{"compound": "CdGa2SiN4", "space_group": "I-42m", "system": "at p = 10 GPa", "method": "HSE06 hybrid DFT", "computed bandgap [eV]": 3.1}
{"compound": "InGa3Bi4S4", "space_group": "P1", "method": "HSE06+D3(BJ)", "computed bandgap [eV]": 0.7}
{"compound": "ScHfMo4", "space_group": "F-43m", "system": "at p = 10 GPa", "method": "HISS", "computed bandgap [eV]": 0.0}
{"compound": "γ-InSe", "space_group": "R3m", "system": "-3% biaxial strain in the (0001) plane", "method": "rev-vdW-DF2", "computed bandgap [eV]": 0.7, "measured": "unstrained InSe (γ, R3m): band gap 1.25 eV (single crystal, 298 K, PL peak energy, exfoliated multilayer flake about 20 nm thick, photoluminescence)"}
{"compound": "bromine (Br)", "space_group": "Fmmm", "system": "at p = 2 GPa", "method": "HSE06+D3(BJ)", "computed bandgap [eV]": 0.8}
{"compound": "YIr", "space_group": "P63/mmc", "method": "DFT (PBEsol)", "computed bandgap [eV]": 0.0}
{"compound": "Si13C", "space_group": "I-4m2", "method": "HSE06 hybrid DFT", "computed bandgap [eV]": 0.4}
{"compound": "Ti3RuRh2", "space_group": "P4/mmm", "method": "MS2", "computed bandgap [eV]": 0.0}
{"compound": "Sc3CoAl3Si2", "space_group": "P-62m", "method": "r2SCAN meta-GGA", "computed bandgap [eV]": 0.0}
{"compound": "lanthanum yttrium oxide (LaYO3)", "space_group": "P3m1", "method": "sX-LDA", "computed bandgap [eV]": 5.3}
{"compound": "In3Al2P4Sb", "space_group": "R3m", "system": "in the In3Ga2P4Sb lattice", "method": "HSE06 hybrid DFT", "remark": "doubtful", "computed bandgap [eV]": 0.2}
{"compound": "SrSbPO6", "space_group": "P312", "system": "in the SrSbAsO6 lattice", "method": "HSE06 hybrid DFT", "computed bandgap [eV]": 4.7}
{"compound": "SiSSe", "space_group": "Ima2", "system": "+1% biaxial strain in the (010) plane", "method": "HSE06+D3", "computed bandgap [eV]": 3.5}
{"compound": "SrZrN2", "space_group": "P4/nmm", "system": "on the lattice of SrTiN2", "method": "evGW0@r2SCAN", "computed bandgap [eV]": 2.1}
{"compound": "Mg2Zn3Te5", "space_group": "I-4m2", "system": "-0.75% uniaxial deformation along [110]", "method": "HSE12s", "computed bandgap [eV]": 2.5}
{"compound": "orthorhombic indium monosulfide", "method": "MN12-SX", "computed bandgap [eV]": 1.7, "measured": "band gap 2.07 eV (β, orthorhombic, indirect)"}
{"compound": "Mg2Sb2S4BrCl", "space_group": "Cm", "method": "WC", "computed bandgap [eV]": 1.8}
{"compound": "1T-HfSe2", "space_group": "P-3m1", "system": "-1% uniaxial strain along [0001]", "method": "sX-LDA", "computed bandgap [eV]": 0.7, "measured": "unstrained HfSe2 (P-3m1): band gap 1.24 eV (300 K, transmittance and thermoreflectance)"}
{"compound": "Zn7Rh2", "space_group": "P-31m", "method": "optB88-vdW", "computed bandgap [eV]": 0.0}
{"compound": "Al2S2Te", "space_group": "C2/m", "method": "r2SCAN+D3(BJ)", "computed bandgap [eV]": 1.0}
{"compound": "Al3B2As5", "space_group": "Imm2", "method": "PBE0", "computed bandgap [eV]": 2.0}
{"compound": "YZnNiGe2", "space_group": "I-4m2", "method": "DFT (PBEsol)", "computed bandgap [eV]": 0.0}
{"compound": "MgZn5S4Se2", "space_group": "P3m1", "system": "biaxially strained by +2% in the (0001) plane", "method": "HSE06 hybrid DFT", "computed bandgap [eV]": 2.7}
{"compound": "Mn2GaC", "space_group": "P63/mmc", "system": "in the Mo2GaC lattice", "method": "DFT-LDA", "computed bandgap [eV]": 0.0}
{"compound": "Zr2Nb2CN3", "space_group": "Cmmm", "method": "MS-B86bl", "computed bandgap [eV]": 0.0}
{"compound": "Zr2As", "space_group": "I4/mmm", "system": "-2% uniaxial deformation along [001]", "method": "DFT (PBEsol)", "computed bandgap [eV]": 0.0}
{"compound": "4H-elemental silver", "space_group": "P63/mmc", "system": "-2.4% uniaxial deformation along [11-20]", "method": "r2SCAN+D3(BJ)", "computed bandgap [eV]": 0.0, "measured": "unstrained Ag (Fm-3m): band gap 0 eV (a metal, no gap)"}
{"compound": "Mg2ScZn", "space_group": "F-43m", "method": "HISS+SOC", "computed bandgap [eV]": 0.0}
{"compound": "Mg2PH", "space_group": "R-3m", "method": "HSE06 hybrid DFT", "computed bandgap [eV]": 2.7}
{"compound": "ZnZr2N", "space_group": "R-3m", "method": "HSE06 hybrid DFT", "computed bandgap [eV]": 0.0}
{"compound": "Hf4RhAg", "space_group": "P4/mmm", "method": "HSE06 hybrid DFT", "computed bandgap [eV]": 0.0}
{"compound": "ScGaAlN3", "space_group": "P3m1", "system": "+0.75% biaxial strain in the (0001) plane", "method": "HSE06 hybrid DFT", "computed bandgap [eV]": 2.5}